First-principles data

1. KNbO<sub>3</sub> in Pm-3m, No. 221: DFT-HSE06 G (polycrystalline average) 130 GPa, aggregate Young's modulus 320 GPa, ν (polycrystalline) 0.236, elastic stiffness coefficient c<sub>11</sub> 436 GPa, elastic stiffness coefficient c<sub>12</sub> 85.4 GPa, elastic stiffness coefficient c<sub>13</sub> 85.4 GPa [experiment: C11 255 GPa (cubic perovskite), C12 80 GPa (cubic, high-temperature cubic phase)]
2. orthorhombic ZnSb in Pbca: PBE0 G (polycrystalline average) 34.9 GPa, aggregate Young's modulus 86.4 GPa, ν (polycrystalline) 0.237, elastic stiffness coefficient c<sub>11</sub> 98.6 GPa, elastic stiffness coefficient c<sub>12</sub> 32.6 GPa, elastic stiffness coefficient c<sub>13</sub> 31.6 GPa [experiment: shear modulus 32.2 GPa (at 300 K, from ultrasonic elastic constants), Young's modulus 80.6 GPa (single crystal, 300 K, Hill average of ultrasonic elastic constants), Poisson's ratio 0.253 (single crystal, 300 K, Hill average of ultrasonic elastic constants)]
3. 211 MAX phase Ta<sub>2</sub>AlC: BEEF-vdW G (polycrystalline average) 125 GPa, aggregate Young's modulus 309 GPa, ν (polycrystalline) 0.239, elastic stiffness coefficient c<sub>11</sub> 342 GPa, elastic stiffness coefficient c<sub>12</sub> 119 GPa, elastic stiffness coefficient c<sub>13</sub> 129 GPa [experiment: shear modulus 121 GPa (211 MAX phase), Young's modulus 292 GPa (211 MAX phase), Poisson's ratio 0.2 (211 MAX phase)]
4. LaNiO<sub>2</sub> in P4/mmm, No. 123: optB88-vdW G (polycrystalline average) 66.5 GPa, aggregate Young's modulus 174 GPa, ν (polycrystalline) 0.309, elastic stiffness coefficient c<sub>11</sub> 294 GPa, elastic stiffness coefficient c<sub>12</sub> 126 GPa, elastic stiffness coefficient c<sub>13</sub> 73.5 GPa
5. MgCu2-type ZrFe<sub>2</sub>: BLYP G (polycrystalline average) 53.5 GPa, aggregate Young's modulus 142 GPa, ν (polycrystalline) 0.329, elastic stiffness coefficient c<sub>11</sub> 192 GPa, elastic stiffness coefficient c<sub>12</sub> 112 GPa, elastic stiffness coefficient c<sub>13</sub> 112 GPa [experiment: shear modulus 73.9 GPa (polycrystal, sound velocities), Young's modulus 186 GPa (polycrystal, sound velocities), Poisson's ratio 0.26 (polycrystal, derived from the sound-velocity E and G of Okada et al.)]
6. rock-salt BaO in Fm-3m: r2SCANh G (polycrystalline average) 37.9 GPa, aggregate Young's modulus 97.7 GPa, ν (polycrystalline) 0.290, elastic stiffness coefficient c<sub>11</sub> 134 GPa, elastic stiffness coefficient c<sub>12</sub> 49.2 GPa, elastic stiffness coefficient c<sub>13</sub> 49.2 GPa [experiment: shear modulus 36.7 GPa (rock salt, 280 K, adiabatic, Hill average of single-crystal constants, ultrasonic pulse), Poisson's ratio 0.297 (isotropic average of measured elastic constants), C11 126.14 GPa (rock salt, 298 K), C12 48.1 GPa (single crystal, 293 K, ultrasonic)]
7. BaMnF<sub>4</sub> in Cmc2<sub>1</sub>, No. 36: DFT-PBE G (polycrystalline average) 20.1 GPa, aggregate Young's modulus 53.5 GPa, ν (polycrystalline) 0.330, elastic stiffness coefficient c<sub>11</sub> 116 GPa, elastic stiffness coefficient c<sub>12</sub> 35.3 GPa, elastic stiffness coefficient c<sub>13</sub> 53.4 GPa
8. α-Ti in P63/mmc: HSE06+D3 G (polycrystalline average) 78.3 GPa, aggregate Young's modulus 198 GPa, ν (polycrystalline) 0.264, elastic stiffness coefficient c<sub>11</sub> 246 GPa, elastic stiffness coefficient c<sub>12</sub> 92.8 GPa, elastic stiffness coefficient c<sub>13</sub> 84.2 GPa [experiment: shear modulus 44 GPa (hexagonal), Young's modulus 103 GPa (298 K, wire), Poisson's ratio 0.34 (hcp), C11 162.4 GPa (hcp, single crystal, 298 K), C12 92 GPa (α, hexagonal close-packed, single crystal, 298 K, adiabatic), C13 66 GPa (single crystal)]
9. monoclinic Cu<sub>2</sub>GeS<sub>3</sub>: DFT-PBEsol G (polycrystalline average) 36.3 GPa, aggregate Young's modulus 95.4 GPa, ν (polycrystalline) 0.315, elastic stiffness coefficient c<sub>11</sub> 148 GPa, elastic stiffness coefficient c<sub>12</sub> 60.6 GPa, elastic stiffness coefficient c<sub>13</sub> 51.9 GPa
10. orthorhombic SmAlO<sub>3</sub>: optB86b-vdW G (polycrystalline average) 117 GPa, aggregate Young's modulus 292 GPa, ν (polycrystalline) 0.244, elastic stiffness coefficient c<sub>11</sub> 297 GPa, elastic stiffness coefficient c<sub>12</sub> 104 GPa, elastic stiffness coefficient c<sub>13</sub> 113 GPa [experiment: shear modulus 123 GPa (perovskite, isotropic aggregate)]
11. tetragonal zircon BiVO4 in I41/amd: HSEsol G (polycrystalline average) 40.3 GPa, aggregate Young's modulus 110 GPa, ν (polycrystalline) 0.362, elastic stiffness coefficient c<sub>11</sub> 214 GPa, elastic stiffness coefficient c<sub>12</sub> 51.1 GPa, elastic stiffness coefficient c<sub>13</sub> 97.4 GPa
12. wurtzite ZnO in P63mc: DFT-r2SCAN G (polycrystalline average) 42.1 GPa, aggregate Young's modulus 115 GPa, ν (polycrystalline) 0.372, elastic stiffness coefficient c<sub>11</sub> 210 GPa, elastic stiffness coefficient c<sub>12</sub> 128 GPa, elastic stiffness coefficient c<sub>13</sub> 113 GPa [experiment: shear modulus 45.6 GPa (polycrystal, 298 K, density 5700 kg/m3, read from graph), Young's modulus 123.5 GPa (ceramic, pore-free), Poisson's ratio 0.357 (wurtzite, single crystal, 293 K, Hill average from single-crystal constants, ultrasonic pulse), C11 208.8 GPa (wurtzite), C12 121.1 GPa (zincite, single crystal, 298 K), C13 105.1 GPa (zincite, single crystal, 298 K)]
13. BiCuOSe in P4/nmm, No. 129: DFT (LDA) G (polycrystalline average) 38.0 GPa, aggregate Young's modulus 101 GPa, ν (polycrystalline) 0.324, elastic stiffness coefficient c<sub>11</sub> 168 GPa, elastic stiffness coefficient c<sub>12</sub> 74.9 GPa, elastic stiffness coefficient c<sub>13</sub> 71.4 GPa [experiment: Young's modulus 76.5 GPa (tetragonal, ZrSiCuAs type), Poisson's ratio 0.25 (298 K)]
14. Re<sub>2</sub>P in Pnma, No. 62: DFT-HSE06 G (polycrystalline average) 215 GPa, aggregate Young's modulus 532 GPa, ν (polycrystalline) 0.239, elastic stiffness coefficient c<sub>11</sub> 727 GPa, elastic stiffness coefficient c<sub>12</sub> 223 GPa, elastic stiffness coefficient c<sub>13</sub> 216 GPa
15. GdPdBi in F-43m, No. 216: revPBE G (polycrystalline average) 32.9 GPa, aggregate Young's modulus 85.2 GPa, ν (polycrystalline) 0.295, elastic stiffness coefficient c<sub>11</sub> 112 GPa, elastic stiffness coefficient c<sub>12</sub> 47.8 GPa, elastic stiffness coefficient c<sub>13</sub> 47.8 GPa [experiment: Young's modulus 102 GPa (half-Heusler, polycrystal, PEM)]
16. scheelite-type PbWO<sub>4</sub>: AM05 G (polycrystalline average) 24.4 GPa, aggregate Young's modulus 65.5 GPa, ν (polycrystalline) 0.341, elastic stiffness coefficient c<sub>11</sub> 106 GPa, elastic stiffness coefficient c<sub>12</sub> 62.2 GPa, elastic stiffness coefficient c<sub>13</sub> 49.0 GPa